* Mo2C (dimolybdenum carbide) (#58), (110) slab, thickness t = 10.4 Å: DFT (PBEsol) density of electronic states g(E) within roughly 0.2 eV on either side of the Fermi level 0.651 states/eV per atom
* BaSiO3 (P212121), V substituting for Si, 1 in 8: r2SCAN meta-GGA substitutional energy 1.6 eV
* SrIrCuZn (R3m), (11-20) surface, 6.4 Å film: DFT (PBEsol) surface formation energy 1.2 J/m2
* Ba6IrPtAu2 (#146), neutral Au vacancy (site 1 of 2), 30-atom cell, chemical potentials of the pure elements: DFT (PBEsol) E_form 0.9 eV
* Sc3FeRu2Si3 (Amm2): DFT (PBEsol) magnetic moment 0.0 Bohr magnetons per atom
* Ti5Te4 (#87), Hf substituting for Ti (7-fold site), 1 out of 15: rVV10 (remark: doubtful: it includes the strain energy of another functional's geometry) substitutional energy 0.2 eV
* In4Ga3As4Sb3 (#8), neutral native As interstitial, 42-atom cell, chemical potentials of the pure elements: r2SCAN+rVV10 (remark: doubtful: the cell, or its vacuum, may be too small for this result) E_form 2.5 eV
* SrPdAuSi2 (#119): PET-MAD-S 1.6 (machine-learned potential) (remark: without LO-TO splitting) highest-frequency Γ mode without LO–TO splitting 330 cm-1
* Rb2NaRhCl6 (P-3m1), (10-10) surface, 12.0 Å film: r2SCAN meta-GGA electron affinity 3.5 eV
* CrGeO4 (#109), (110) slab, thickness t = 8.8 Å: HSE03 valence band maximum below the vacuum level 8.3 eV
* Mg7InSn2 (I4/mmm), (100) surface, 4.8 Å film: r2SCAN meta-GGA surface formation energy 0.6 J/m2
* TiCoAl2 (#123), neutral Co antisite on the Ti site, 32-atom host supercell: HSE06 hybrid DFT density of electronic states g(E) within roughly 0.4 eV on either side of the Fermi level 0.291 states/eV per atom, spin polarization near the Fermi level 2.26 %, net spin magnetization integrated over the cell 7.229 Bohr magnetons, highest spin magnetic moment among all atomic sites 1.900 Bohr magnetons
* ilmenite-type calcium tin oxide: HSE06 hybrid DFT computed band gap E_g 4.8 eV [experimental value: band gap 4.4 eV (powder, optical absorption)]
* Sc4N2Se3 (C2/m): DFT-LDA (remark: doubtful) hole conductivity effective mass (directional harmonic mean) 0.457 m0
* InTeS2 (#166): r2SCAN meta-GGA cell length a 3.814 Å, lattice parameter c 24.35 Å, calculated density 4.978 g cm⁻³, average nearest-neighbor distance ⟨d_NN⟩ 2.626 Å, separation of the closest pair of atoms 2.624 Å
* LaAuAs (#194), Pt substituting for Au, 1 out of 8: TM density of electronic states g(E) within roughly 0.4 eV on either side of the Fermi level 0.642 states/eV per atom
* Hf3Nb2C3N2 (I4/mmm), (110) surface, 9.0 Å film: DFT (PBEsol) density of electronic states g(E) within roughly 0.2 eV on either side of the Fermi level 0.289 states/eV per atom
* 6R-tantalum diselenide, Cd substituting for Ta (site 1 of 2), 1 out of 8: SCAN+rVV10 (remark: doubtful: it includes the strain energy of another functional's geometry) substitutional energy 2.3 eV
* Ti4CoRu5Ir2Al4 (I4mm), far pair: DFT (PBEsol) density of electronic states g(E) within roughly 0.4 eV on either side of the Fermi level 0.294 states/eV per atom, pair association energy (negative favors association) 0.224 eV
* SrMg9Y2 (R-3m), neutral Y vacancy, 48-atom cell: HSE06 hybrid DFT density of electronic states g(E) within roughly 0.4 eV on either side of the Fermi level 0.635 states/eV per atom
* BaMoO4 (barium molybdate) (#15), Ir substituting for Mo, 1 out of 4: revTPSS net spin magnetization integrated over the cell 1 Bohr magnetons, highest spin magnetic moment among all atomic sites 0.461 Bohr magnetons
* SrCu12 (#12), neutral Cu vacancy (12-fold site), 26-atom host supercell: r2SCAN meta-GGA density of electronic states g(E) within roughly 0.4 eV on either side of the Fermi level 0.321 states/eV per atom
* MoBr3 (molybdenum tribromide) (#59), S substituting for Br (site 1 of 4), 1 out of 24: DFT-LDA net spin magnetization integrated over the cell 1 Bohr magnetons, highest spin magnetic moment among all atomic sites 1.672 Bohr magnetons
* NbPd2 (#71), (010) slab, thickness t = 7.8 Å: r2SCAN meta-GGA surface formation energy 2.5 J/m2
* ordered Hf0.5Ti0.5SiO4 (#71), (010) slab, thickness t = 9.4 Å: HISS electron affinity 6.1 eV
* CaPdAl2Si (Fmm2): r2SCAN meta-GGA compression modulus 92 GPa
* WCo5 (#6): PBEsol+DMFT computed band gap E_g 0.0 eV
* Sr2ZnSb2 (#36), (100) slab, thickness t = 4.6 Å: r2SCAN meta-GGA surface formation energy 0.6 J/m2
* CaAg2Zn2 (#139), (100) slab, thickness t = 8.3 Å: DFT-LDA work function 4.0 eV
* IrCo (#166), (0001) slab, thickness t = 8.3 Å: HSE06 hybrid DFT (remark: doubtful: it includes the strain energy of another functional's geometry) surface formation energy 1.4 J/m2
* SrAu2Zn2 (#139): SevenNet-0 (machine-learned potential) average volume per atom 22 A^3/atom
* Sr2B2S5 (#1): HSE06 hybrid DFT computed largest energy gap near the Fermi level 3.729 eV, computed ε(lowest unoccupied) − ε(highest occupied) 3.729 eV